| Crystal | Space group | System | experimental value | Method | Remark | Result |
|---|---|---|---|---|---|---|
| InGa5P2As4 | Cm | neutral As vacancy (site 4 of 4), 36-atom cell, from the pure elements | - | MS2 | doubtful: it includes the strain energy of another functional's geometry | formation enthalpy 3.3 eV |
| TiS2I2 | - | 2D sheet | - | vdW-DF-C09 | - | electron affinity 4.9 eV |
| AgCu3Ni2Sn2 | R-3m | - | - | HSE06 hybrid DFT | - | density of electronic states g(E) within roughly 0.2 eV on either side of the Fermi level 0.263 states/eV per atom |
| (100) Co3Ag2Al surface | C2/m | 4.1 Å film | - | SevenNet-0 (machine-learned potential) | - | E_surf 1.5 J m-2 |
| Pt6Cu5Al | Cmmm | - | - | r2SCAN+SOC | - | computed VBM–CBM gap 0.0 eV |
| ordered GaP0.5Sb0.5 | P3m1 | Sn(Sb) defect (site 2 of 2), 1 in 8 | - | HSE06 hybrid DFT | - | computed energy of the lowest unoccupied state relative to the highest occupied state 0.000 eV |
| (010) Ni2AuAgSn4 surface | C2/m | 10.2 Å film | - | r2SCAN meta-GGA | - | E_surf 1.0 J m-2 |
| D03 Fe3Si | - | - | ordered moment 1.35 μB (DO3 ordered, for Fe, polarized neutron diffraction) | r2SCAN meta-GGA | - | density of electronic states g(E) within roughly 0.4 eV on either side of the Fermi level 0.734 states/eV per atom; degree of spin polarisation around EF -42.15 %; largest atomic spin magnetic moment 2.658 μB |
| LiHfRhPb | F-43m | - | - | MACE-MPA-0+D3(BJ) (machine-learned potential) | - | average volume per atom 17 Å³/atom |
| SbAsP6 | R3 | - | - | r2SCAN+D3(BJ) | doubtful: it includes the strain energy of another functional's geometry | E_mix (ref. AsP3 and SbP3, both R3) 8.794 meV atom⁻¹ |
| La2Pt6Pd2P | Cm | neutral V(Pt) defect (6-fold site), 33-atom cell, from the pure elements | - | DFT (PBEsol) | - | formation enthalpy 1.2 eV |
| BaZnIn3 | I4mm | Al(Zn) defect, 1 in 5 | - | r2SCAN+D3(BJ) | - | density of electronic states g(E) within roughly 0.4 eV on either side of the Fermi level 0.316 states/eV per atom |
| (100) NbTe4 surface | P4/mcc | 19.5 Å film | - | DFT-LDA | doubtful: it includes the strain energy of another functional's geometry | E_surf 0.3 J m-2 |
| Hf4ZrS5Se5 | Cm | - | - | rVV10 | - | directional harmonic mean hole mass ⟨1/mh*⟩⁻¹ 0.301 m_0; G_VRH 23.80 GPa; aggregate Young's modulus Y (VRH) 58.92 GPa; νH 0.238 |
| (001) CuGaOS surface | P2_1/c | 8.8 Å film | - | HSE06 hybrid DFT | - | ionization potential 6.0 eV |
| ordered In0.625Ga0.375S | Cm | - | - | PET-OMat-S+D3(BJ) (machine-learned potential) | - | average volume per atom 24 Å³/atom |